Formula  Space group  Case  observed  Functional  Result
PtTl$_4$  Im$\bar{3}$m, No. 229  at 3 GPa  -  DFT (PBEsol)  mean density of states in a window of roughly ±0.2 eV centred on E$_F$ 0.561 states/eV per atom
AlGa$_2$N$_3$  Imm2, No. 44  +1.5% biaxial strain in the (001) plane, other dimensions held  -  PET-OMat-S (machine-learned potential)  strain energy E$_s$ 6.129 meV per atom; direction-averaged in-plane stress σ$_{ip}$ (positive for tension) 5.572 GPa
21R-SiC  R3m, No. 160  +0.5% uniaxial strain along [0001]  unstrained SiC (P3m1): volume = 10.33 Å³/atom (diffraction)  MACE-MPA-0 (machine-learned potential)  V/N 10.6 Å^3/atom
ordered PtS$_{0.5}$Se$_{1.5}$  -  2D slab, +4.8% biaxial strain in its plane  -  DFT (PBEsol)  strain energy E$_s$ 51.42 meV per atom; average in-plane stress (tensile positive) 4.149 N/m